Simulation summary

Crystal & Symmetry & System & Functional & Remark & Result & observed \\
\hline
Pb$_{2}$CSn & P$\bar{4}$m2 & - & PBEsol & - & density ρ 8.624 g/cm^3; nearest-neighbor distance averaged over all atoms 2.513 Å; unit cell dimension a 3.582 Å; cell parameter along the c axis 8.180 Å; mean bond length at the C site for 4-fold coordination 2.274 Å & - \\
SnS2 & - & sheet, two layers, turned 180°, S over S & PBE+D3(BJ) & - & unit cell dimension a 3.659 Å; nearest-neighbor distance averaged over all atoms 2.582 Å; distance between the outermost atomic planes 9.581 Å; distance between the centres of the two layers 6.611 Å & - \\
Sn$_{2}$ZrRuO$_{6}$ & R3m & - & r²SCAN & - & net magnetization 0.20 μ_B/atom & - \\
ScInGaAlO$_{6}$ & R3 & 2 + 2 superlattice & PBE & - & electron band mass 0.34 m_0 & - \\
LaTaO$_{4}$ (lanthanum tantalate) & C2/c & - & PBE & - & density ρ 7.548 g/cm^3; nearest-neighbor distance averaged over all atoms 1.997 Å; unit cell dimension a 7.285 Å; unit-cell parameter b 11.57 Å; cell parameter along the c axis 5.190 Å; β (conventional cell) 129.5 ° & - \\
NaAgO & P4/nmm & 1 + 1 superlattice & PBE & doubtful: it includes the strain energy of another functional's geometry & enthalpy of formation -0.51 eV atom⁻¹ & - \\
MoTe$_{2}$ (molybdenum ditelluride) & - & 2D sheet, two layers, turned 180°, Te over Te & LDA (VWN) & - & calculated minimum direct energy gap 1.109 eV & - \\
Zr2SnSiO8 & I-4m2 & - & MACE-MPA-0 (machine-learned potential) & - & compression modulus 192 GPa & - \\
AlN & F-43m & - & r²SCAN & - & mean atomic volume 10.4 Å³/atom & AlN (P63mc): volume = 10.43 Å³/atom (diffraction) \\
BiSbSeTe$_{2}$ & - & 2D sheet, two layers, parallel, Te over Bi & HSE06@PBE & - & calculated minimum direct energy gap 0.822 eV & - \\
CoNiGe$_{4}$ & P4/mmm & - & PET-OMat-S (machine-learned potential) & - & VRH shear modulus G 34.25 GPa; Hill-averaged Young's modulus 94.17 GPa; elastic modulus C$_{11}$ 168.0 GPa; elastic modulus C$_{12}$ 109.0 GPa; elastic modulus C$_{13}$ 99.16 GPa; elastic modulus C$_{33}$ 177.2 GPa & - \\
InSe (indium monoselenide) & - & 2D sheet, two layers, turned 180°, Se over In & PBE+D3 & - & interlayer binding energy of the bilayer 0.276 J/m² & - \\
ZrN (zirconium nitride) & P6$_{3}$/mmc & - & TPSS & - & mean atomic volume 12.1 Å³/atom & ZrN (Fm-3m): volume = 11.99 Å³/atom (diffraction) \\
Ge$_{2}$TeS$_{3}$ & C2 & - & PBE & - & density ρ 3.562 g/cm^3; nearest-neighbor distance averaged over all atoms 2.318 Å; unit cell dimension a 10.87 Å; unit-cell parameter b 5.852 Å; cell parameter along the c axis 6.245 Å; β (conventional cell) 120.0 ° & - \\
HfNbCN & P3m1 & - & PBE & - & N(E) within ~0.4 eV of E$_{F}$ 0.190 states/eV per atom & - \\
In$_{3}$AlAs$_{2}$P$_{2}$ & Amm2 & 1 + 1 superlattice & r2SCAN+D4 & - & hole effective mass m$_{h}$* harmonically averaged over directions 0.156 m_0 & - \\
BiSbSe$_{3}$ & - & 2D sheet & rev-vdW-DF2 & - & ionization energy 5.85 eV & - \\
CoPdSbAs & Pmm2 & - & PET-OMat-S (machine-learned potential) & - & mean atomic volume 17.5 Å³/atom & - \\
Cd$_{2}$Zn$_{2}$SeTe$_{3}$ & Pmm2 & - & PBE & - & hole effective mass m$_{h}$* harmonically averaged over directions 0.151 m_0 & - \\
Li$_{2}$AgBi & F$\bar{4}$3m & - & r²SCAN & - & mean atomic volume 19.5 Å³/atom & volume = 19.10 Å³/atom (diffraction) \\
LuSbPNF2 & Pm & 2 + 2 superlattice & PBEsol & doubtful: it includes the strain energy of another functional's geometry & enthalpy of formation -1.63 eV atom⁻¹ & - \\
zinc-blende aluminum phosphide & F$\bar{4}$3m & - & PBE & - & calculated E$_{gap}$ 1.63 eV & band gap = 2.45 eV (300 K, indirect absorption edge) \\
WTe2 & - & sheet & WC & - & ionization energy 4.76 eV & - \\
TaNb$_{5}$C$_{3}$N$_{3}$ & P31m & 1 + 1 superlattice & PBEsol & - & mean atomic volume 10.7 Å³/atom & - \\